Simulation summary

monoclinic B2 O6 Pa1 Rb1 (C2/c) / DFT (r2SCAN) / r2SCAN gap without the coupling: 3.52 eV
B19 VPt / DFT (r2SCAN) / volume: 14.3 Å³ per atom [measured: VPt (P4/mmm): volume = 14.08 Å³/atom (diffraction)]
orthorhombic Mo2 Ta1 W1 (Imm2) / DFT (r2SCAN) / field gradient Vzz (Ta): 2.53 ×10²¹ V/m² / field gradient's asymmetry (Ta): 0.06 / quadrupole coupling size (Ta): 194 MHz / highest NQR line (Ta): 41.6 MHz / field gradient Vzz (W): 1.85 ×10²¹ V/m² / field gradient's asymmetry (W): 0.67
tetragonal Ni1 Pd1 Ta1 Ti1 (P4mm) / DFT (r2SCAN) / interband ε2 (0.5 eV): 29 / interband ε2 (0.75 eV): 45 / interband ε2 (1 eV): 43 / interband ε2 (1.25 eV): 31 / interband ε2 (1.5 eV): 26 / interband ε2 (2 eV): 29